Simulation summary

Crystal; Space group; Case; Theory; Remark; Result; experimental value
trigonal MgCd5S3Se3; P3m1; -1% biaxial strain in the (0001) plane; PET-OMAD-S (machine-learned potential); -; volume 25.8 Å³ per atom; -
tetragonal ordered PbHf0.5Ti0.5O3; P4mm; -; MACE-MPA-0 (machine-learned potential); -; volume 14.0 Å³ per atom; -
3C-SiC; F-43m; -; GGA-PBEsol; -; "hole mass (harmonic mean over directions) 0.492 m_e; shear modulus (Hill average) 187.1 GPa; Young's modulus (Hill average) 438.1 GPa; elastic constant C11 390.0 GPa; elastic constant C12 137.5 GPa"; hole mass 0.45 m_e (3C), shear modulus 168 GPa (β, ZnS type), Young's modulus 470 GPa (sphalerite), C11 395 GPa, C12 142 GPa (cubic)
MgZn4O5; I-4; +1% biaxial strain in the (001) plane; MACE-MPA-0 (machine-learned potential); -; "energy relative to the unstrained cell 0.791 meV/atom; mean in-plane stress, positive in tension 1.003 GPa"; -
NaZnF3; Pnma; +1.5% biaxial strain in the (001) plane; GGA-PBE; doubtful; hole mass (harmonic mean over directions) 1.608 m_e; -
cubic YSn3; -; on the lattice of YIn3; MACE-MPA-0 (machine-learned potential); -; "shear modulus (Hill average) 19.24 GPa; Young's modulus (Hill average) 53.49 GPa; elastic constant C11 92.30 GPa; elastic constant C12 75.30 GPa; elastic constant C44 32.95 GPa; Poisson's ratio (Hill average) 0.390"; -
O3-type NaCrS2; -; -3% biaxial strain in the (0001) plane; GGA-PBEsol; -; volume 16.7 Å³ per atom; unstrained NaCrS2 (R-3m): volume 17.67 Å³/atom (4 K, diffraction)
trigonal TiTaNbN3; P3m1; at 20 GPa; GGA-PBEsol; -; volume 9.6 Å³ per atom; -
trigonal MnFe2; P-3m1; +0.75% biaxial strain in the (10-10) plane; SevenNet-0 (machine-learned potential); -; volume 11.3 Å³ per atom; -
orthorhombic TaZr2MoB8; Pmmm; -; GGA-PBEsol; -; "density 8.022 g/cm³; mean distance to the nearest neighbour 2.016 Å; lattice constant a 3.113 Å; lattice constant b 5.385 Å; lattice constant c 6.740 Å; mean distance from the Ta site to its 12 nearest neighbours 2.420 Å"; -
R-phase BiFeO3; -; +1.5% biaxial strain in the (0001) plane; GGA-PBEsol; -; volume 12.3 Å³ per atom; unstrained BiFeO3 (R3c): volume 12.36 Å³/atom (296 K, diffraction)
trigonal TiNb2CN2; P3m1; +2.4% uniaxial strain along [11-20], other dimensions held; GGA-PBEsol; -; "density of states within about 0.2 eV of the Fermi level 0.460 states/eV per atom; energy relative to the unstrained cell 8.684 meV/atom; uniaxial stress, positive in tension 11.48 GPa"; -